According to PET-MAD-S 1.6+D3(BJ) (machine-learned potential), monoclinic ordered P₂Se₀.₅S₂.₅ [Cm] (under an applied pressure of 2 GPa) (remark: without LO-TO splitting) has a top optical phonon of 456 cm⁻¹.
At the PBEsol level, orthorhombic Ge₃Si₂Sn [Imm2] (uniaxially strained by +1% along [001]) (remark: without LO-TO splitting) shows a top optical phonon of 398 cm⁻¹.
According to PBEsol, trigonal AsCd₂Cl [P3m1] (uniaxially strained by +1% along [0001]) (remark: without LO-TO splitting) has a top optical phonon of 215 cm⁻¹.
According to PET-OMAD-S (machine-learned potential), AlZrCN [P4/mmm] (+1.5% biaxial strain in the (001) plane, other dimensions held) (remark: without LO-TO splitting) has a top optical phonon of 570 cm⁻¹.
According to PBEsol, monoclinic AgIn intermetallic [C2/m] (-3.6% (001) biaxial strain, out-of-plane dimension fixed) (remark: without LO-TO splitting) has a top optical phonon of 182 cm⁻¹.
According to PBE, rhombohedral ordered Ge₁.₅Si₁.₅N₄ [R3] (remark: without LO-TO splitting) has a top optical phonon of 882 cm⁻¹.
At the Tersoff (force field) level, hexagonal ordered Ge₀.₂₅Si₀.₇₅ [P6̄m2] (-0.75% (112̄0) biaxial strain) (remark: without LO-TO splitting) shows a top optical phonon of 530 cm⁻¹. Measurements on Ge0.25Si0.75 (diamond-type random alloy, Fd-3m) find a highest zone-centre phonon of 502 cm⁻¹ (film, 300 K, Raman scattering).
At the PET-OMAD-S (machine-learned potential) level, AuCu2Br3 [P3m1] (remark: without LO-TO splitting) shows a top optical phonon of 201 cm⁻¹.
According to Stillinger-Weber (force field), Cd2SSe [P-4m2] (+3% biaxial strain in the (001) plane) (remark: without LO-TO splitting) has a top optical phonon of 363 cm⁻¹.
At the PBEsol level, ScAl2N3 [P63mc] (on the lattice of GaAl2N3) (remark: without LO-TO splitting) shows a top optical phonon of 875 cm⁻¹.
According to MACE-MPA-0 (machine-learned potential), cubic AgCaLaO₆Te [F4̄3m] (remark: without LO-TO splitting) has a top optical phonon of 688 cm⁻¹.
According to PBE, cubic calcium difluoride [Fm3̄m] (uniaxially strained by +0.5% along [001]) (remark: without LO-TO splitting) has a top optical phonon of 308 cm⁻¹. In experiments on unstrained CaF2 (fluorite, Fm-3m), the highest zone-centre phonon is 323 cm⁻¹ (single crystal, 300 K, Raman spectroscopy).
At the LDA level, rhombohedral potassium rubidium tin oxide (KRbSn₂O₃) [R3̄m] (remark: without LO-TO splitting) shows a top optical phonon of 719 cm⁻¹.
At the PET-OMat-S (machine-learned potential) level, hexagonal ordered Hf₀.₂₅Zr₀.₇₅N [P6̄m2] (remark: without LO-TO splitting) shows a top optical phonon of 623 cm⁻¹.
At the r²SCAN level, AlB2-type niobium diboride (uniaxially strained by +2% along [0001], zero transverse strain) (remark: without LO-TO splitting) shows a top optical phonon of 793 cm⁻¹.
According to PBE, tetragonal BaCaBi intermetallic [I4/mmm] (remark: without LO-TO splitting) has a top optical phonon of 160 cm⁻¹.
At the PBEsol level, a free-standing 2D crystal of tin bismuth telluride (SnBi₂Te₄) (cell parameters taken from GeBi₂Te₄) (remark: without LO-TO splitting) shows a top optical phonon of 151 cm⁻¹.
According to SevenNet-l3i5 (machine-learned potential), tetragonal lead titanium tin oxide (PbTi₂SnO₆) [P4/mmm] (under an applied pressure of 6 GPa) (remark: without LO-TO splitting) has a top optical phonon of 721 cm⁻¹.
According to PET-OMAD-S+D3(BJ) (machine-learned potential), BaAlSiH [P3m1] (remark: without LO-TO splitting) has a top optical phonon of 1228 cm⁻¹.
According to PBE, tetragonal ILaNaSb [P4/mmm] (remark: without LO-TO splitting) has a top optical phonon of 116 cm⁻¹.
At the MACE-MPA-0 (machine-learned potential) level, tetragonal manganese indium gallium nitride (Mn₆InGaN₂) [P4/mmm] (remark: without LO-TO splitting) shows a top optical phonon of 523 cm⁻¹.
According to PET-OMat-S+D3(BJ) (machine-learned potential), 1T-HfSe2 [P-3m1] (+3% biaxial strain in the (0001) plane) (remark: without LO-TO splitting) has a top optical phonon of 204 cm⁻¹.
According to MACE-MPA-0 (machine-learned potential), monoclinic Ge₃O₄Se₂ [C2] (remark: without LO-TO splitting) has a top optical phonon of 855 cm⁻¹.
At the SevenNet-l3i5 (machine-learned potential) level, orthorhombic zirconium tungsten vanadium oxide (Zr₂WVO₈) [Cmmm] (remark: without LO-TO splitting) shows a top optical phonon of 788 cm⁻¹.